Simulation summary

Cs$_2$NiWS$_4$ (Fddd); r²SCAN+rVV10; cell volume per atom: 28.4 Å³ per atom
PrNi$_2$Si$_2$ (I4/mmm); DFT (r2SCAN); cell volume per atom: 15.8 Å³ per atom; vs experimental value: volume 15.77 Å³/atom (diffraction)
KCaYCl$_6$ (P$\bar{3}$1c); r²SCAN+rVV10; cell volume per atom: 30.4 Å³ per atom
La$_4$Cu$_3$Ge (Pmm2); DFT (r2SCAN); cell volume per atom: 25.7 Å³ per atom
VRuIrPt (Pmmm); DFT (r2SCAN); cell volume per atom: 13.9 Å³ per atom
AgZnGa (I4mm); DFT (r2SCAN); cell volume per atom: 16.3 Å³ per atom
C5H11CuNO7S (P21); r²SCAN+rVV10; cell volume per atom: 8.9 Å³ per atom; vs experimental value: volume 9.38 Å³/atom (293 K, diffraction)
thallium hafnium chloride (Fm$\bar{3}$m); r²SCAN+rVV10; cell volume per atom: 26.9 Å³ per atom
Tl$_3$Sr$_2$NpS$_6$ (C2/m); r²SCAN+rVV10; cell volume per atom: 27.6 Å³ per atom
Ba$_2$AuSi$_3$ (Fddd); DFT (r2SCAN); cell volume per atom: 26.2 Å³ per atom
MgAg$_5$Zn$_2$Ga (Cmc2$_1$); DFT (r2SCAN); cell volume per atom: 16.9 Å³ per atom
CaLaBiO (P4/nmm); r²SCAN+rVV10; cell volume per atom: 25.4 Å³ per atom
Ba2NiPt6Si (R-3m); DFT (r2SCAN); cell volume per atom: 20.6 Å³ per atom
Li$_4$CuP$_6$O$_{18}$ (P1); r²SCAN+U; cell volume per atom: 13.5 Å³ per atom
Sm(BH$_4$)$_3$ (Fm$\bar{3}$c); DFT (r2SCAN); cell volume per atom: 11.1 Å³ per atom
Pd3Cu3Al2 (Pmmm); DFT (r2SCAN); cell volume per atom: 13.3 Å³ per atom
Hf$_2$V$_3$Fe (P6$_3$/mmc); DFT (r2SCAN); cell volume per atom: 15.7 Å³ per atom
Zr$_4$ZnAs (P4/mcc); DFT (r2SCAN); cell volume per atom: 19.9 Å³ per atom
TaNiPt (Ama2); DFT (r2SCAN); cell volume per atom: 14.6 Å³ per atom
LaPdSi (P2$_1$/c); DFT (r2SCAN); cell volume per atom: 21.7 Å³ per atom
CsPbNbS4 (P21/m); r²SCAN+rVV10; cell volume per atom: 30.9 Å³ per atom
ScVFe$_2$ (P4/mmm); DFT (r2SCAN); cell volume per atom: 14.6 Å³ per atom
PdPtAu2 (R3m); DFT (r2SCAN); cell volume per atom: 16.3 Å³ per atom
TiV$_5$Sb$_2$ (P$\bar{4}$m2); DFT (r2SCAN); cell volume per atom: 15.2 Å³ per atom